| crystal | symmetry | case | experiment | functional | remark | result |
|---|---|---|---|---|---|---|
| ordered In<sub>0.25</sub>Ga<sub>0.75</sub>S | P3m1 | chlorine incorporated on the sulfur sublattice (site 3 of 4), 1 in 16 | - | r2SCAN+D3(BJ) | - | lattice parameter along the a axis 3.623 angstrom; unit-cell edge length c 16.03 angstrom; average distance from the impurity site to the 3 nearest atoms 2.727 angstrom; change in cell volume per atom 0.186 % |
| TlAg<sub>2</sub>I<sub>3</sub> | Cmcm | - | - | DFT-PBEsol | - | lattice parameter along the a axis 10.52 angstrom; b 14.15 angstrom; unit-cell edge length c 5.619 angstrom |
| PtNiCu<sub>2</sub> | C2/m | - | - | DFT-PBEsol | - | lattice parameter along the a axis 8.535 angstrom; b 2.631 angstrom; unit-cell edge length c 4.400 angstrom; mass density 13.06 g/cm3; average nearest-neighbor distance 2.521 angstrom; lattice angle β of the conventional cell 101.4 degrees |
| ordered Al<sub>0.4</sub>Ga<sub>0.6</sub>P | I-4m2 | - | - | DFT-PBE | - | lattice parameter along the a axis 3.897 angstrom; unit-cell edge length c 27.52 angstrom; mass density 3.321 g/cm3; average nearest-neighbor distance 2.384 angstrom; minimum interatomic distance 2.381 angstrom |
| GeSi<sub>2</sub> | C2/m | gallium incorporated on the germanium sublattice, 12.5% Ga | - | DFT-PBE | - | lattice parameter along the a axis 13.07 angstrom; b 3.933 angstrom; unit-cell edge length c 5.565 angstrom; average distance from the impurity site to the 4 nearest atoms 2.444 angstrom; change in cell volume per atom 0.185 % |
| ordered W<sub>0.5</sub>Mo<sub>0.5</sub>STe | P3m1 | - | - | PBE+D3(BJ) | - | lattice parameter along the a axis 3.320 angstrom; unit-cell edge length c 12.96 angstrom |
| wurtzite GaP | P63mc | - | GaP (P63mc): a = 3.842, c = 6.335 Å (nanostructure, synchrotron X-ray diffraction); GaP (zincblende, F-43m): density 4.14 g/cm³ (300 K) | DFT-PBEsol | - | lattice parameter along the a axis 3.831 angstrom; unit-cell edge length c 6.314 angstrom; mass density 4.167 g/cm3; average nearest-neighbor distance 2.351 angstrom; minimum interatomic distance 2.351 angstrom |
| CaMg<sub>2</sub>Bi<sub>2</sub> | P-3m1 | tin incorporated on the bismuth sublattice, 1 in 12 | - | DFT-r2SCAN | - | lattice parameter along the a axis 4.742 angstrom; unit-cell edge length c 7.686 angstrom; average distance from the impurity site to the 7 nearest atoms 3.018 angstrom; change in cell volume per atom -0.431 % |
| La<sub>2</sub>SO<sub>6</sub> | C2/c | - | a = 14.349, b = 4.285, c = 8.386 Å (powder, neutron and X-ray diffraction, on the paper's own axes), density 5.56 g/cm³ (directly measured, not X-ray density) | DFT-PBE | - | lattice parameter along the a axis 14.47 angstrom; b 4.316 angstrom; unit-cell edge length c 8.447 angstrom; mass density 5.349 g/cm3; average nearest-neighbor distance 1.891 angstrom; lattice angle β of the conventional cell 107.1 degrees |
| RuP | Pnma | - | a = 5.524, c = 6.128 Å (orthorhombic Pnma, 300 K, powder XRD, on the paper's own axes), density 8.194 g/cm³ (x-ray) | DFT-PBEsol | - | lattice parameter along the a axis 5.493 angstrom; b 3.112 angstrom; unit-cell edge length c 6.152 angstrom; mass density 8.339 g/cm3; average nearest-neighbor distance 2.345 angstrom; minimum interatomic distance 2.345 angstrom |
| CoNi | R-3m | - | - | DFT-r2SCAN | - | lattice parameter along the a axis 2.453 angstrom; unit-cell edge length c 12.20 angstrom |
| zinc-blende scandium nitride | - | - | ScN (Fm-3m): density 4.2 g/cm³ | DFT-PBEsol | - | lattice parameter along the a axis 4.840 angstrom; mass density 3.455 g/cm3; average nearest-neighbor distance 2.096 angstrom; avg. distance from Sc to its 4 NNs 2.096 angstrom |
| Ir4SiGe3 | R3 | Ga substituting for Si, 1 in 4 | - | DFT-PBEsol | - | lattice parameter along the a axis 6.863 angstrom; unit-cell edge length c 8.327 angstrom; average distance from the impurity site to the 13 nearest atoms 2.806 angstrom; change in cell volume per atom 0.460 % |
| Sc<sub>2</sub>AlN<sub>3</sub> | P-3m1 | - | - | DFT-PBE | - | lattice parameter along the a axis 3.103 angstrom; unit-cell edge length c 15.09 angstrom |
| B2 TiCo | Pm-3m | - | a = 2.986 Å (CsCl type) | DFT-PBE | doubtful | lattice parameter along the a axis 2.971 angstrom; mass density 6.766 g/cm3; average nearest-neighbor distance 2.573 angstrom; avg. distance from Ti to its 8 NNs 2.573 angstrom |
| Na<sub>4</sub>Fe<sub>3</sub>ZnAs<sub>4</sub> | Pmm2 | - | - | DFT-PBE | - | lattice parameter along the a axis 3.940 angstrom; b 7.932 angstrom; unit-cell edge length c 7.297 angstrom |